First-principles data

- Ag1 Cr1 F6 Rb2 (space group Fm$\bar{3}$m), -2% uniaxial strain along [110]: SevenNet-0 (machine-learned potential) volume 17 Å³ per atom
- MgGeN2 (space group R3m), +0.8% biaxial strain in the (0001) plane: MACE-MPA-0+D3(BJ) (machine-learned potential) volume 12 Å³ per atom
- zircon-type lutetium vanadate: DFT-PBE volume 13 Å³ per atom; vs measured: volume = 12.80 Å³/atom (298 K, diffraction)
- Pt1 S4 Ta1 (space group P2/m): PBE+D3(BJ) volume 19 Å³ per atom
- Ge1 O8 Si2 Sn1 (space group Imm2): DFT-r2SCAN volume 9 Å³ per atom
- Ag1 B2 Li1 Si2 (space group P$\bar{3}$m1), at 4.5 GPa: MACE-MPA-0 (machine-learned potential) volume 13 Å³ per atom
- Cd7HgS8 (space group Cm), -2% biaxial strain in the (010) plane: DFT-PBEsol volume 24 Å³ per atom
- Mo1 O9 Te2 (space group Cmmm): CHGNet 0.3.0 (machine-learned potential) volume 15 Å³ per atom